Calculated properties

Formula & Symmetry & System & Method & Remark & Theoretical energy gap [eV] & lab value \\
\hline
monoclinic Cd$_{2}$HgS$_{3}$ & Cc & - & DFT-PBEsol & - & 0.46 & - \\
cubic VSi & P2$_{1}$3 & - & HISS & - & 0.00 & - \\
orthorhombic ordered Hf$_{0.25}$Ti$_{0.75}$Si & Pmmm & - & rSCAN & - & 0.00 & - \\
CdHg2Zn2S5 & R3m & at 8 GPa & hybrid DFT (HSE06) & - & 1.40 & - \\
trigonal ordered In$_{0.5}$Ga$_{0.5}$P & P3m1 & -4.5% biaxial (0001) strain at constant perpendicular cell length & DFT (LDA) & - & 0.74 & unstrained In0.5Ga0.5P (alloy, F-43m): band gap = 1.9 eV (298 K, direct, random alloy (disordered Ga/In)) \\
mu-Ta$_{7}$Co$_{6}$ & - & +3% [0001] uniaxial strain & TASK & - & 0.00 & - \\
trigonal ordered GaTe$_{0.5}$Se$_{0.5}$ & P-3m1 & 2 GPa & rev-vdW-DF2 & doubtful: the gap is so narrow that the bands may be crossed or inverted & 0.14 & GaTe0.5Se0.5 (alloy, monoclinic, C2/m): band gap = 1.8 eV (nanostructure, photoluminescence) \\
Sc2O3 & R-3c & - & DFT (r2SCAN) & - & 4.75 & Sc2O3 (Ia-3): band gap = 6.0 eV (approximate) \\